| Formula | Space group | Case | Method | Result | experiment |
|---|---|---|---|---|---|
| ordered Hf₀.₇₅Zr₀.₂₅N(010) | C2/m, monoclinic | 6.4 Å film | r²SCAN | calculated electronic band gap 0.00 eV | - |
| stishovite (silicon(IV) oxide) | P4₂/mnm, tetragonal | (110) face, 6.0 Å film | RPBE | calculated lowest direct band-gap energy E_dir 4.011 eV | bulk SiO2 (P42/mnm): optical gap 8.75 eV (single crystal, 290 K, optical absorption threshold) |
| AgAl | I41/amd | (001) surface, 10.5 Å film | r²SCAN | work function Φ 4.57 eV | - |
| CuAg3SO | R3m | - | HSE06 | calculated electronic band gap 1.83 eV | - |